Simulation summary

SevenNet-0 (machine-learned potential) predicts that Cr substituting for Re in W6Re (space group P-1) (1 in 4) has a substitutional energy of 0.13 eV.

DFT-HSE06 gives the (100) face of Na3VO4 (sodium orthovanadate) (space group I-42m) (12.5 Å film) an ionization energy of 6.46 eV.

PET-OMat-S (machine-learned potential) predicts that the Co-Ti compound CoTi (space group Pm-3m) has a volume per atom of 13.3 Å^3/atom.

DFT-PBE predicts that thortveitite-type indium germanate (space group C2/m) has a unit-cell parameter a of 6.765 angstrom, a b lattice parameter of 8.972 angstrom and a length of lattice vector c of 5.009 angstrom. As measured, it has a = 6.647, b = 8.773, c = 4.918 Å (300 K, X-ray diffraction, on the paper's own axes).

DFT-PBE predicts that GdPd2P2 (gadolinium palladium phosphide) (space group I4/mmm) has a volume per atom of 16.9 Å^3/atom.

PW91 predicts that the (101) face of φ-In2Ag (space group I4/mcm) (11.1 Å film) (remark: doubtful: it includes the strain energy of another functional's geometry) has a surface energy σ of 0.52 J m-2.

DFT-PBEsol predicts that the (001) surface of Li2MnCoAs2 (space group P-4m2) (18.7 Å film) (remark: doubtful) has a magnetization M of 0.25 μ_B/atom.

BLYP gives LaSi2NbO8 (space group I-4m2) a volume per atom of 12.5 Å^3/atom.

DFT-PBEsol predicts that the (0001) face of ilmenite-type magnesium metagermanate (18.3 Å film) has an ionization energy of 5.84 eV.

DFT-PBEsol gives SnGeSTe (space group Cm) a volume per atom of 25.1 Å^3/atom.

PET-OMat-S (machine-learned potential) predicts that TbYZr2Ru4Cu4 (space group P3m1) has an E_f of -0.25 eV per atom.

DFT-PBEsol gives the (11-20) face of ordered Hg0.2Zn0.8S (space group R3m) (5.8 Å film) an electron affinity (EA) of 3.99 eV.